Computed values

KS [Fm3̄m, No. 225]; PET-OMat-S (machine-learned potential); V/N 34.4 Å³ per atom
Mn₅Pt₂PdNi₂ [P4/mmm, No. 123]; PBEsol; ρ 11.05 g/cc; avg. NN distance rNN 2.568 Å; unit-cell edge length a 2.853 Å; unit-cell parameter c 16.41 Å; average Mn-site bond length (12 nearest neighbors) 2.686 Å
Sc₄Ag₂MgAl [R3̄m, No. 166], ε_[112̄0] = +2.25%, uniaxial; r²SCAN; V/N 20.9 Å³ per atom
Sn₃Si₄Ge₇ [R3m, No. 160], R3m configuration, 14% heteroatomic pairs; PBEsol; energy relative to the R3m ordering with 29% unlike pairs -0.469 meV atom⁻¹
Co5Ir2 [C2/m]; PET-OMat-S (machine-learned potential); GH 117.0 GPa; Hill-averaged Young's modulus 240.9 GPa; VRH Poisson's ratio 0.029; speed of sound (longitudinal, polycrystalline) 4.205 km/s; aggregate shear-wave velocity VS 2.928 km/s; elastic Debye temperature θD 416.1 K
GaInPAs [Pmm2, No. 25]; SCAN; V/N 24.1 Å³ per atom
LuFeSi [Pnma]; HSE06; E_form -0.15 eV atom⁻¹
CsTaSb2O8 [C2/m]; LDA; E_form -2.00 eV atom⁻¹
WNb₂S₄Se₂ [P3m1, No. 156], +1.5% (0001) biaxial strain; GFN1-xTB (tight binding) (remark: doubtful: it relaxed to a cell whose proportions differ from the given one's by over 8%); density of states within about 0.2 eV of the Fermi energy 1.042 states/eV per atom; strain energy per atom 4.021 meV atom⁻¹; average in-plane normal stress (+ tensile, − compressive) 2.224 GPa
CdSiN₂ [I4̄2d, No. 122], +1.2% (001) biaxial strain; HSE06+BSE; n_BSE(589 nm) 2.397
WS₂ [R3̄m, No. 166]; HSE06+D3(BJ); V/N 16.5 Å³ per atom; vs expt.: WS2 (R3m): volume 17.74 Å³/atom (diffraction)
Cd₃Hg₂SSe₄ [R3m, No. 160], ε_[0001] = +1%, uniaxial; PBEsol; V/N 27.9 Å³ per atom
NpSi₃ [P4/mmm, No. 123], +0.8% (001) biaxial strain; PBEsol+SOC; density of states within about 0.4 eV of the Fermi energy 0.998 states/eV per atom; maximum site-projected spin moment 1.389 Bohr magnetons; max. abs. orbital moment on a single atom 1.116 Bohr magnetons
W₂Pt₂S₆TeSe [Cm, No. 8]; GFN1-xTB (tight binding); V/N 18.9 Å³ per atom
AuBi₃O₆ [P2/m, No. 10]; TM; V/N 15.2 Å³ per atom
Au₈Zn₂Cd [C2/m, No. 12]; r²SCAN; ρ 16.02 g/cc; avg. NN distance rNN 2.725 Å; lattice parameter β (conventional cell) 109.1 °; average Cd-site bond length (12 nearest neighbors) 2.954 Å
ScHfNO₂ [I2₁2₁2₁, No. 24]; MACE-MPA-0 (machine-learned potential) (remark: without LO-TO splitting); maximum zone-center phonon frequency (no LO-TO splitting) 814 cm⁻¹
Ti₂As [Pnma, No. 62]; PBEsol; E_form -0.92 eV atom⁻¹
CoCu5Ni2 [I4/mmm]; r²SCAN; B0 176 GPa
Ti₂RhAl₅ [C2/m, No. 12]; HSE06; elastic Debye temperature θD 510.8 K
Sc₂PdCu [Fm3̄m, No. 225]; vdW-DF3-opt1; E_form -0.62 eV atom⁻¹
Nb₄ZnC₂As [P6̄m2, No. 187], +0.75% (0001) biaxial strain; PBEsol; V/N 14.2 Å³ per atom
TaCoPt₂Al₄ [P4/mmm, No. 123]; LDA; density of states within about 0.2 eV of the Fermi energy 0.527 states/eV per atom; electron spin polarization in an energy window around EF -4.97 %; maximum site-projected spin moment 0.342 Bohr magnetons
Mn₅Ir [Amm2, No. 38]; LDA; density of states within about 0.2 eV of the Fermi energy 1.156 states/eV per atom